Calculated properties

Calculations on BaFe6Ni3As5 (P63/mmc) with PBE yield a largest local spin magnetic moment μ_spin of 2.050 Bohr magnetons.

With LDA, we obtain for SrGa2 intermetallic (P6/mmm) (+1.6% uniaxial strain parallel to [1-100]) a mean atomic volume of 24.3 Å3/atom.

Calculations on In4Sb3As (P-43m) with PBE yield a volumetric mass density of 5.375 g/cm^3, an average nearest-neighbor distance of 2.779 Å, a cell parameter a of 6.526 Å and a mean distance between the indium site and the 4 closest atoms of 2.827 Å.

With PBEsol, we obtain for BiAlO3 (R3m) a calculated minimum direct band gap of 2.940 eV.

Calculations on ordered Sc0.25Ga0.25Al0.5N (P4mm) (-1% uniaxial strain parallel to [100]) with r²SCAN yield a calculated minimum direct band gap of 1.169 eV.

With r²SCAN, we obtain for InGa5SbAs5 (P3m1) (+1% biaxial strain parallel to (0001)) a mean atomic volume of 25.1 Å3/atom.

Calculations on NaTe2O6 (Fd-3m) with PBE yield a mean atomic volume of 15.9 Å3/atom.

With PBE, we obtain for sodium manganese hydride (NaMnH3) (Pm-3m) (+1.5% biaxial strain parallel to (111)) (remark: not the ground state) a largest local spin magnetic moment μ_spin of 3.709 Bohr magnetons.

Calculations on ordered AlAs0.75P0.25 (P-43m) with PBE yield a minimum optical phonon frequency ω_min at the Γ point (imaginary modes negative) of 99.67 1/cm.

Calculations on Al2GeSiO7 (Cm) with PBE yield a mean atomic volume of 10.8 Å3/atom.

With PBEsol, we obtain for chromium arsenide (Cr2As) (P4/nmm) (remark: doubtful) a calculated Eg of 0.00 eV.

Calculations on ZnSbAsO (P4/nmm) (3 GPa) with PBEsol yield a mean atomic volume of 16.1 Å3/atom.

Calculations on W2CSi (R-3m) (4.5 GPa) with PBEsol yield a mean atomic volume of 12.3 Å3/atom.

Calculations on gold gallium sulfide (AuGaS2) (P-6m2) with PET-OMat-S (machine-learned potential) (remark: doubtful: it includes the strain energy of another functional's geometry) yield a ΔEf of -0.03 eV per atom.

Calculations on Ga2AlAs3 (Imm2) with PBEsol yield a mean atomic volume of 22.8 Å3/atom.

With MACE-MPA-0 (machine-learned potential), we obtain for scandium aluminum nitride (Sc2AlN3) (P-3m1) (+1% uniaxial strain parallel to [1-100]) (remark: without LO-TO splitting) a maximum zone-center phonon frequency (no LO-TO splitting) of 680 1/cm.

Calculations on NbW4 intermetallic (R-3m) with PBE yield a ΔEf of -0.06 eV per atom.

Calculations on ordered AlP0.5As0.5 (R3m) (+2.4% biaxial strain parallel to (0001)) with PBEsol (remark: without LO-TO splitting) yield a maximum zone-center phonon frequency (no LO-TO splitting) of 409 1/cm.

Calculations on yttrium tantalum oxide (YTaO4) (P2_1) with PBE yield a mean atomic volume of 12.2 Å3/atom. Measurements on YTaO4 (P2/c) find a volume of 12.21 Å³/atom (diffraction).

Calculations on SnCSi6 (P-42m) ((001) biaxial strain, ε∥ = -1.5%, ε⊥ = 0) with GFN1-xTB (tight binding) yield a strain energy of 6.541 meV atom⁻¹ and an average of the two in-plane principal stresses (tension taken as positive) of -3.653 GPa.

Calculations on NaVSeS (P-6m2) with LDA (remark: without LO-TO splitting) yield a maximum zone-center phonon frequency (no LO-TO splitting) of 451 1/cm.

Calculations on layered Li2MnO3 (C2/m) (6 GPa) with LDA yield a longest Mn bond length in the first coordination shell of 1.874 Å and a (V − V0)/V0 of -4.088 %.

Calculations on L12 Pt3Sn (7.5 GPa) with MACE-MPA-0 (machine-learned potential) (remark: without LO-TO splitting) yield a maximum zone-center phonon frequency (no LO-TO splitting) of 180 1/cm.

Calculations on ordered Mg0.5Cd0.5S0.5Se0.5 (P3m1) with MACE-MPA-0 (machine-learned potential) (remark: without LO-TO splitting) yield a maximum zone-center phonon frequency (no LO-TO splitting) of 278 1/cm.

With MACE-MPA-0 (machine-learned potential), we obtain for ordered ZnS0.75Te0.25 (Cm) (2 GPa) a mean atomic volume of 21.7 Å3/atom.

Calculations on barium zirconium lead oxide (Ba2ZrPbO6) (P4/mmm) (+1% uniaxial strain parallel to [001]) with r²SCAN (remark: doubtful) yield a reciprocal of the direction-averaged inverse hole effective mass of 0.595 m0.

Calculations on TaNb5C6 (P-6m2) with r²SCAN yield a mean atomic volume of 11.6 Å3/atom.

With LDA, we obtain for GaAlNP (P3m1) (-1% biaxial strain parallel to (10-10)) a strain energy of 2.080 meV atom⁻¹ and an average of the two in-plane principal stresses (tension taken as positive) of -2.062 GPa.

Calculations on ordered Hf0.2Zr0.8N (I4/m) (+2.4% biaxial strain parallel to (100)) with PBE yield a mean atomic volume of 12.5 Å3/atom.

Calculations on CSi11 (C2) with HSE06@PBE yield a calculated minimum direct band gap of 0.968 eV.

Calculations on tungsten silicide (WSi2) (Fm-3m) with PW91 yield a near-Fermi-level density of states (DOS, window half-width ≈ 0.2 eV) of 0.806 states/eV per atom.

Calculations on nickel silicide (NiSi) (P2_13) (using the RuSi cell parameters) with PBEsol yield a near-Fermi-level density of states (DOS, window half-width ≈ 0.2 eV) of 0.394 states/eV per atom.